PBEsol predicts that Co4Al3Si (P4/mmm) has a net magnetic moment μ of 0.14 μB/atom.

r2SCAN predicts that PbFe2I6 (C2/m) has a net magnetic moment μ of 0.89 μB/atom.

rSCAN gives Fe2Co3Ge (P-3m1) a net magnetic moment μ of 1.83 μB/atom.

PBEsol+SOC gives FeAsSiO (P4mm) (remark: not the ground state) a net magnetic moment μ of 0.00 μB/atom.

OFR2 gives cubic BaFeO3 (Pm-3m) a net magnetic moment μ of 0.70 μB/atom. Measurements on it find a saturation moment per atom of 0.7 μB (cubic perovskite, powder, in a saturating field, magnetisation).

HSE06 predicts that Pt8NiPd (P4/m) (-0.8% biaxial strain parallel to (001)) has a net magnetic moment μ of 0.55 μB/atom.

LDA predicts that BeHgMnTe3 (Imm2) (remark: not the ground state) has a net magnetic moment μ of 0.83 μB/atom.

LAK predicts that Co2AlGe (P4/mmm) (on the lattice of Co2AlSi) has a net magnetic moment μ of 0.33 μB/atom.

r2SCAN gives FePb2 (P4_2/mnm) (remark: not the ground state) a net magnetic moment μ of 0.87 μB/atom.

SCAN gives Ba2LaFeO6 (Fm-3m) (remark: not the ground state) a net magnetic moment μ of 0.30 μB/atom.

r²SCAN+rVV10 gives YCo2SiAs (I4mm) a net magnetic moment μ of 0.28 μB/atom.

MS-PBEl gives Mn2CoSn (F-43m) (remark: doubtful: the run may have ended in a false, metastable or unconverged electronic or spin state) a net magnetic moment μ of 2.20 μB/atom. In experiments on Mn2CoSn (F-43m), the saturation moment per atom is 0.745 μB (polycrystal, 5 K, SQUID).

r²SCAN+D3(BJ)-ATM gives VIn3O4Cl4 (Fmm2) a net magnetic moment μ of 0.17 μB/atom.

r²SCAN+rVV10 gives NbCoGa2 (P4/mmm) (-3% uniaxial deformation along [100], cell otherwise fixed) a net magnetic moment μ of 0.14 μB/atom.

r2SCAN predicts that ZrMnCo3Cu (R3m) has a net magnetic moment μ of 1.18 μB/atom.

PBEsol predicts that MnZn2CoSe4 (P-42m) (+1.5% uniaxial deformation along [001], cell otherwise fixed) (remark: doubtful: a reported test of magnetic order or of stability may not show what is said of it) has a net magnetic moment μ of 0.25 μB/atom.

HSE06 gives Ni3AgN (Pm-3m) (+1.5% biaxial strain parallel to (001)) a net magnetic moment μ of 0.26 μB/atom.

PBEsol gives TiW2Mo2C5 (P3m1) a net magnetic moment μ of 0.06 μB/atom.

HSE06 gives Nb5Fe (P4/mmm) a net magnetic moment μ of 0.08 μB/atom.

AM05 gives Co2AgAl (P3m1) (uniaxial strain ∥ [1-100]: +2%) a net magnetic moment μ of 0.80 μB/atom.

PBEsol gives Hf3V3C5N (P4/mmm) (remark: doubtful) a net magnetic moment μ of 0.02 μB/atom.

HSE06 predicts that NaRuF6 (R-3) (+0.5% biaxial strain parallel to (0001)) (remark: doubtful: it relaxed to a cell whose proportions differ from the given one's by over 8%) has a net magnetic moment μ of 0.38 μB/atom.

RS-DDH gives CsOsF6 (R-3m) (on the lattice of FrOsF6) a net magnetic moment μ of 0.38 μB/atom.

HSE06 gives Ni2GeO4 (Fd-3m) (-1% biaxial strain in the (001) plane) a net magnetic moment μ of 0.57 μB/atom.